Q: What does WC give for NbTaC in No. 11?
A: The density of states within about 0.2 eV of the Fermi energy is 0.308 states/eV per atom.

Q: What does AM05 give for TaNbB$_{4}$ in No. 47 (superlattice, 1/1 stacking)?
A: The average volume per atom is 9 Å³ per atom.

Q: What does DFT-HSE06 give for Ta$_{3}$TiV$_{2}$N$_{6}$ in No. 174?
A: The density of states within about 0.4 eV of the Fermi energy is 0.128 states/eV per atom.

Task: estimate the PET-OMAD-S (machine-learned potential) result for K$_{3}$Na$_{3}$Sb$_{2}$AsH$_{3}$ in No. 146.
Answer: formation enthalpy -0.3 eV/atom

Q: What does DFT-HSE06 give for NaBiHf$_{2}$O$_{6}$ in No. 44 (ε_[001] = -1%, uniaxial)?
A: The calculated energy band gap is 4.2 eV.

Task: estimate the DFT-HSE06 result for NiCu$_{2}$Zn$_{3}$ in No. 123.
Answer: formation enthalpy -0.2 eV/atom

Task: estimate the PET-OMAD-S (machine-learned potential) result for Hf2Pt2GaSb in I-42d.
Answer: average volume per atom 20 Å³ per atom

Q: What does DFT-PBEsol give for Y$_{3}$Zr in No. 221 (remark: without LO-TO splitting)?
A: The highest optical phonon frequency at Γ is 151 cm⁻¹.

Task: estimate the DFT-HSE06 result for La$_{2}$TeSeF$_{2}$ in No. 38.
Answer: crystallographic density D$_{x}$ 6.370 g cm⁻³, average nearest-neighbour interatomic distance 2.726 Å and average distance d$_{avg}$ from F to the 3 nearest atoms 2.449 Å

Q: What does PBE0 give for SbScSe$_{2}$Te in No. 8?
A: The calculated energy band gap is 1.7 eV.

Task: estimate the rVV10 result for Hf$_{2}$ZrTiS$_{4}$Se$_{4}$ in No. 12.
Answer: formation enthalpy -1.4 eV/atom

Task: estimate the DFT-PBEsol result for CaRuO$_{4}$ in No. 88 ((001)-plane biaxial strain: -1%).
Answer: total magnetic moment per atom 0.0 Bohr magnetons per atom

Task: estimate the DD-RSH-CAM result for BCl in No. 137 (at 2 GPa).
Answer: calculated smallest direct gap 5.643 eV

Q: What does LAK give for BaAu$_{2}$P$_{4}$ in No. 139?
A: The density of states within about 0.2 eV of the Fermi energy is 0.279 states/eV per atom.

Q: What does PET-OMat-S (machine-learned potential) give for NaLaGeO$_{4}$ in No. 129?
A: The polycrystalline shear modulus in the Voigt-Reuss-Hill approximation is 61.35 GPa, the aggregate Young's modulus Y (VRH) is 156.5 GPa, the C11 is 203.7 GPa, the C12 is 84.16 GPa, the C13 is 73.75 GPa and the C33 is 176.8 GPa.

Q: What does DFT-r2SCAN give for Zr$_{7}$Au in No. 123?
A: The average volume per atom is 22 Å³ per atom.

Task: estimate the DFT-HSE06 result for Ti$_{7}$MnGe$_{4}$ in No. 12 ((001)-plane biaxial strain: +0.8%).
Answer: density of states within about 0.4 eV of the Fermi energy 0.528 states/eV per atom, E$_{strain}$ 2.262 meV/atom and average in-plane normal stress (+ tensile, − compressive) 2.822 GPa

Q: What does DFT-r2SCAN give for Cd$_{2}$Hg$_{2}$ZnSTe$_{4}$ in No. 8?
A: The average distance d$_{avg}$ from Cd to the 4 nearest atoms is 2.791 Å and the average distance d$_{avg}$ from Hg to the 4 nearest atoms is 2.786 Å.

Task: estimate the DFT-PBEsol result for Ta$_{5}$Mo$_{3}$ in No. 25.
Answer: density of states within about 0.2 eV of the Fermi energy 0.805 states/eV per atom, polycrystalline shear modulus in the Voigt-Reuss-Hill approximation 86.84 GPa, aggregate Young's modulus Y (VRH) 231.8 GPa, VRH Poisson's ratio 0.334, polycrystalline longitudinal sound velocity 4.845 km/s and polycrystalline transverse sound velocity 2.417 km/s

Q: What does DFT-PBEsol give for TaNb$_{2}$C$_{2}$ in No. 71?
A: The density of states within about 0.2 eV of the Fermi energy is 0.360 states/eV per atom, the polycrystalline shear modulus in the Voigt-Reuss-Hill approximation is 144.8 GPa, the aggregate Young's modulus Y (VRH) is 363.8 GPa, the ħω_p (directional average) is 4.499 eV, the orientationally averaged ρλ figure of merit is 13.94 10⁻¹⁶ Ω m² and the VRH Poisson's ratio is 0.257.

Task: estimate the DFT-HSE06 result for Cs$_{4}$TlI$_{4}$Cl in No. 79 (ε_[100] = +0.8%, uniaxial).
Answer: lattice parameter c 7.770 Å, crystallographic density D$_{x}$ 3.885 g cm⁻³, average nearest-neighbour interatomic distance 3.461 Å, d$_{min}$(Tl–first shell) 3.004 Å, distance from Tl to its farthest first-shell neighbor 3.004 Å and average transverse strain -0.195 %

Task: estimate the DFT-HSE06 result for FeIr$_{3}$ in No. 123.
Answer: calculated energy band gap 0.0 eV

Task: estimate the HSE03 result for CoNiAs in P4/nmm.
Answer: average volume per atom 12 Å³ per atom

Task: estimate the DFT-HSE06 result for Na2CaZnF6 in Fm-3m (remark: without LO-TO splitting).
Answer: highest optical phonon frequency at Γ 543 cm⁻¹

Q: What does SCAN0 give for Sn$_{4}$C$_{3}$Ge in No. 121?
A: The calculated smallest direct gap is 0.762 eV.

Q: What does WC give for Tl$_{4}$H$_{3}$F in No. 139?
A: The calculated energy band gap is 0.0 eV.

Q: What does PET-OMat-S (machine-learned potential) give for MnBi2O6 in P-31m (remark: not the ground state)?
A: The C44 is 38.51 GPa, the maximum zone-centre phonon frequency ω$_{max}$ of the modelled cell is 518.0 cm⁻¹, the VRH Poisson's ratio is 0.297, the polycrystalline longitudinal sound velocity is 4.407 km/s, the polycrystalline transverse sound velocity is 2.367 km/s and the θ$_{D}$ from elastic constants is 326.5 K.

Task: estimate the DFT-HSE06 result for stannite-type AZTS ((001)-plane biaxial strain: +1.5%).
Answer: wavenumber of the lowest-lying optical phonon at the Brillouin zone centre (negative if imaginary) 50.59 cm⁻¹

Task: estimate the PET-MAD-S 1.6 (machine-learned potential) result for Pb$_{2}$GeS$_{2}$Se in No. 139.
Answer: average volume per atom 25 Å³ per atom

Task: estimate the DFT-PBEsol result for YbNi$_{4}$Cd in No. 216 (remark: doubtful: two programs disagree under PBEsol).
Answer: density of states within about 0.2 eV of the Fermi energy 2.828 states/eV per atom

Q: What does DFT-r2SCAN give for GeO$_{2}$ (germanium(IV) oxide) in No. 46 (ε_[100] = +1%, uniaxial)?
A: The wavenumber of the lowest-lying optical phonon at the Brillouin zone centre (negative if imaginary) is 79.37 cm⁻¹, the direction-averaged optical dielectric constant is 2.311 and the n$_{∞}$ (orientational average) is 1.520.
Experiment gives unstrained GeO2 (P42/mnm) an electronic permittivity of 4.1 (in the basal plane). Experiment gives unstrained GeO2 (quartz, P3121) a refractive index of 1.735.

Q: What does DFT-PBEsol give for CaZn$_{2}$As$_{2}$ in No. 164 ((0001)-plane biaxial strain: -2%)?
A: The directionally averaged hole effective mass (harmonic mean) is 0.150 m_0, the E$_{strain}$ is 8.691 meV/atom and the average in-plane normal stress (+ tensile, − compressive) is -3.410 GPa.